a (100)-oriented Cu₈P surface in I4/mmm (15.1 Å film) was studied in r2SCAN meta-GGA, where its work function φ equals 4.3 eV.
Within r2SCAN+D3(BJ)-ATM, a (001)-oriented RhPt₃In surface in Cmcm (3.9 Å film) is found to have a work function φ of 5.1 eV.
A freestanding sheet of Hf₂Ti₂Se₇Te in Pm (1 layer) was studied in r2SCAN+D3(BJ), where its work function φ equals 5.3 eV.
Within HSE06 hybrid DFT, a (010)-oriented Ti₄TaRu surface in C2/m (11.1 Å film) is found to have a work function φ of 4.5 eV.
Within HSE06+D3(BJ), a freestanding sheet of HfTaS₃Se in Pm (1 layer) (remark: doubtful) is found to have a work function φ of 5.2 eV.
a (100)-oriented ScRhAu₂ surface in I4/mmm (7.8 Å film) was studied in HSE06 hybrid DFT, where its work function φ equals 4.2 eV.
a (100)-oriented W₃MoC₄ surface in Imm2 (7.2 Å film) was studied in DFT (PBEsol), where its work function φ equals 4.6 eV.
Within HSE03, a (101̄0)-oriented Y₃Sb₂S surface in P3̄m1 (3.6 Å film) is found to have a work function φ of 4.2 eV.
a (110)-oriented Cs₂Pt₃Te₄ surface in Fmmm (9.0 Å film) was studied in r2SCAN meta-GGA, where its work function φ equals 4.2 eV.
The (001) surface of MnAu2Ag6 in C2/m (12.1 Å film) was studied in HSE06 hybrid DFT, where its work function φ equals 4.2 eV.
a (112̄0)-oriented InSnSb surface in R3m (6.3 Å film) was studied in r2SCAN meta-GGA, where its work function φ equals 4.1 eV.
Within MS-PBEl, a (110) film of ZrAu2Ga (about 9 Å thick) is found to have a work function φ of 4.6 eV.
a (101̄0)-oriented La₂Pd₄InAl surface in P3̄m1 (7.8 Å film) was studied in MS1, where its work function φ equals 3.3 eV.
Within DFT (PBEsol), a (110)-oriented Hg2CuTi-type Mn₂CoGe surface (4.0 Å film) is found to have a work function φ of 4.3 eV.
Within HSE06 hybrid DFT, a (110)-cut slab of Ca₂Pd₂In₃ (about 8 Å thick (on the ordered crystal's own axes), with Sr for the outermost Ca) is found to have a work function φ of 2.7 eV.
Within HSE06 hybrid DFT, a (110)-oriented SrCa₂Au₃ surface in P4/mmm (10.3 Å film) is found to have a work function φ of 2.7 eV.
Within r2SCAN meta-GGA, the (111) surface of Fe in Fm-3m (11.8 Å film) (remark: doubtful) is found to have a work function φ of 4.8 eV. Experiment gives Fe (Im-3m) a work function of 4.81 eV ((111) face).
a (001)-oriented CuIn₂Sb₂ surface in P2₁/c (11.2 Å film) was studied in rev-vdW-DF2, where its work function φ equals 4.0 eV.
Within HSE06 hybrid DFT, a (110)-oriented La₂O surface in P4/mmm (5.1 Å film) is found to have a work function φ of 2.3 eV.
Within r2SCAN+rVV10, a (101)-oriented NbV₄Mn₅ surface in P4/mmm (5.6 Å film) is found to have a work function φ of 4.0 eV.
Within HSE06 hybrid DFT, the (100) surface of TaPd2 in Immm (7.1 Å film) is found to have a work function φ of 4.5 eV.
a (010)-oriented Cd₄SSe₃ surface in C2/m (9.8 Å film) was studied in r2SCAN+SOC, where its work function φ equals 5.0 eV.
a (010)-oriented Zn₂SnAs₃ surface in Cc (6.1 Å film) was studied in DFT-LDA (remark: doubtful), where its work function φ equals 5.5 eV.
A (10-10) film of Sc3NiAl3Si2 (about 11 Å thick (on the ordered crystal's own axes)) was studied in r2SCAN meta-GGA, where its work function φ equals 3.4 eV.
The (010) surface of AgGa2Al3 in C2/m (8.7 Å film) was studied in DFT (PBEsol), where its work function φ equals 4.1 eV.
a (110)-oriented MgHfZrZn surface in P4mm (8.7 Å film) was studied in HISS+SOC, where its work function φ equals 3.8 eV.
Within r2SCAN+SOC, a (101̄0)-oriented Y₄PdZn₂Al surface in R3̄m (7.2 Å film) is found to have a work function φ of 3.2 eV.
Within WC, a (110)-oriented PdNiSb surface in F4̄3m (10.4 Å film) is found to have a work function φ of 4.6 eV.
The (101) surface of Sc2GaSn3 in I41/amd (8.2 Å film) was studied in r2SCAN+D3(BJ), where its work function φ equals 3.7 eV.
Within HISS, a (110)-oriented Y₃Te₂Se surface in I4/mmm (8.9 Å film) is found to have a work function φ of 2.5 eV.
Within r2SCAN meta-GGA, a (101̄0)-oriented HfAuAl surface in P6̄2m (17.5 Å film) is found to have a work function φ of 4.0 eV.
Within r2SCAN meta-GGA, a (001)-oriented α-UB₂C surface (4.1 Å film) is found to have a work function φ of 4.5 eV.